Q: What does PET-OMAD-S (machine-learned potential) give for SbGaS2Te (Imm2, orthorhombic) (pressurized to 1 GPa)?
A: The mean atomic volume is 27.9 Å3/atom.

Task: estimate the DFT-PBEsol result for ordered AlP0.5As0.5 (P-4m2, tetragonal) (+3.6% [100]/[001] shear strain) (remark: without LO-TO splitting).
Answer: highest-frequency Γ mode without LO–TO splitting 416 cm⁻¹

Q: What does DFT-r2SCAN give for a nanosheet of MgSn2O3 (uniaxial strain of +4% parallel to the shortest primitive vector)?
A: The EA is 2.37 eV.

Q: What does GFN1-xTB (tight binding) give for zinc blende indium phosphide (under biaxial strain of -3% in the (001) plane)?
A: The lowest zone-centre optic mode frequency (negative when imaginary) is 343.2 cm⁻¹.

Q: What does WC give for a nanosheet of Hf2SnS5Se?
A: The calculated band gap E_g is 0.65 eV.

Q: What does LAK give for SnPtS2Se2 (Pm, monoclinic) (pressurized to 8 GPa)?
A: The calculated band gap E_g is 0.17 eV.

Task: estimate the DFT (LDA) result for ordered GeS0.25Se0.25Te0.5 (C2/m, monoclinic) (pressurized to 2 GPa).
Answer: mean atomic volume 21.8 Å3/atom

Q: What does DFT-PBEsol give for Cu2TlSe2 (I4/mmm)?
A: The ρ_calc is 8.045 g/cm³, the nearest-neighbor distance averaged over all atoms is 2.618 angstrom, the lattice constant a is 3.782 angstrom, the lattice constant c is 14.13 angstrom and the average of the 4 shortest interatomic distances from the Cu site is 2.439 angstrom.
Experiment gives it a = 3.852 Å (X-ray diffraction).

Q: What does DFT-r2SCAN give for ZnCuO2 (P4/mmm, tetragonal)?
A: The ΔE_f is -1.05 eV per atom.

Task: estimate the CHGNet 0.3.0 (machine-learned potential) result for HfGe2SiO8 (P3, trigonal) (under biaxial strain of -1.2% in the (0001) plane).
Answer: E_strain 0.613 meV per atom and average in-plane normal stress (+ tensile, − compressive) -0.476 GPa

Q: What does DFT-PBE give for VTaO4 (P-4m2, tetragonal)?
A: The mean atomic volume is 10.2 Å3/atom.

Q: What does DFT-PBEsol give for HfZr2N3 (Immm)?
A: The lowest zone-centre optic mode frequency (negative when imaginary) is 140.3 cm⁻¹.

Task: estimate the PBE+D3(BJ) result for W2MoReTe8 (Pm, monoclinic).
Answer: near-Fermi-level density of states (DOS, window half-width ≈ 0.4 eV) 0.362 states/eV per atom

Task: estimate the DFT (LDA) result for Ta2WMo2 (C2/m) (+1.5% biaxial strain in the (001) plane).
Answer: near-Fermi-level density of states (DOS, window half-width ≈ 0.2 eV) 0.492 states/eV per atom

Q: What does LDA (VWN) give for ordered Hf0.5Ti0.5S2 (P2/m, monoclinic)?
A: The calculated band gap E_g is 0.00 eV.

Q: What does DFT-PBEsol give for LaB2C2 (P4/mbm, tetragonal) (under biaxial strain of +1% in the (001) plane)?
A: The near-Fermi-level density of states (DOS, window half-width ≈ 0.2 eV) is 0.207 states/eV per atom.

Task: estimate the DFT-r2SCAN result for ThOs2B2 (Fddd, orthorhombic) ((010) biaxial strain, ε_∥ = +1.5%, ε_⊥ = 0).
Answer: lowest zone-centre optic mode frequency (negative when imaginary) 60.47 cm⁻¹

Q: What does DFT-PBEsol give for zinc blende cadmium telluride (F-43m, cubic)?
A: The calculated band gap E_g is 0.62 eV.
Measurements on it find a band gap of 1.44 eV.

Task: estimate the PET-OMAD-S (machine-learned potential) result for WMo2N3 (Cm, monoclinic) (remark: without LO-TO splitting).
Answer: highest-frequency Γ mode without LO–TO splitting 632 cm⁻¹

Task: estimate the DFT (LDA) result for a nanosheet of ordered InTe0.5Se0.5 (under an in-plane biaxial strain of +3%) (remark: doubtful).
Answer: ionisation energy 5.88 eV

Task: estimate the DFT-PBE result for α-potassium borohydride (F-43m, cubic) (-1% [110] uniaxial strain) (remark: doubtful).
Answer: effective mass of electrons 0.69 m₀

Q: What does DFT (LDA) give for hexagonal close-packed titanium (remark: doubtful: it includes the strain energy of another functional's geometry)?
A: The energy relative to the face-centred cubic (fcc) structure is -54.85 meV per atom.

Q: What does DFT-PBEsol give for zirconia (P4_2/nmc, tetragonal) (under biaxial strain of +2% in the (110) plane)?
A: The static dielectric constant κ is 85.3.
Measurements on unstrained ZrO2 (tetragonal, P42/nmc) find a static permittivity of 26 (ceramic, 298 K, at 100 kHz).

Q: What does DFT-PBE give for BaLi2S2 (P-3m1, trigonal)?
A: The ΔE_f is -1.61 eV per atom.